orthorhombic PtSi in Pnma, (100)-oriented surface, 5.6 Å thin film by PBEsol => work function 5.13 eV; vs experiment: PtSi (Pnma): work function 5.4 eV (300 K)
orthorhombic PdS2 in Pbca, sheet, 1 layer by r2SCAN+rVV10 => mean distance to the nearest neighbour 2.165 Å, height between the outermost atoms 1.295 Å, lattice constant a 5.404 Å, lattice constant b 5.521 Å
S2 Se1 Te1 Zr2, nanosheet by PBEsol => electron affinity 5.16 eV
BaSrNb2O6 in Cmmm, neutral H interstitial, 30-atom cell, from the pure elements by revTPSS (remark: doubtful: it includes the strain energy of another functional's geometry) => defect formation energy 1.38 eV
As1 Nb6 P5 in Imm2, (010)-oriented surface, 10.0 Å thin film by PBEsol => mean distance to the nearest neighbour 2.469 Å, distance between the film's outermost nuclei 8.374 Å, shortest distance between two atoms 2.367 Å
As4 K1 Rb1 Re4 in C2/m, (010)-oriented surface, 5.9 Å thin film by PBEsol => density of states within about 0.2 eV of the Fermi level 0.967 states/eV per atom
Al1 In1 O3 in R3c, neutral indium vacancy defect (VIn), 40-site supercell, all Δμ = 0 relative to the elemental phases by PBE => defect formation energy 7.68 eV
Ga1 In1 P1 Sb1 in P3m1 by PBE+D3(BJ) => density of states within about 0.4 eV of the Fermi level 0.174 states/eV per atom
moganite (SiO2) in C2/c, (001) surface, 13.7 Å film by PBEsol => computed smallest direct gap 1.987 eV; vs experiment: bulk SiO2 (P42/mnm): optical gap 8.75 eV (single crystal, 290 K, optical absorption threshold)
Ga1 Se1 in P-6m2, nanosheet, 4 ML by HSE06@PBE => computed smallest direct gap 1.825 eV; vs experiment: bulk Ga1 Se1 (2H epsilon layered hexagonal, P-6m2): smallest direct gap 2.02 eV (300 K, optical absorption)
Ga2InAsSb2 in P3m1 by PET-MAD-S 1.6 (machine-learned potential) => volume 28.9 Å³/atom
O4 Ti1 V1 in Pc, (010)-oriented surface, 9.1 Å thin film by PBE (remark: doubtful: it includes the strain energy of another functional's geometry) => surface energy 0.59 J/m2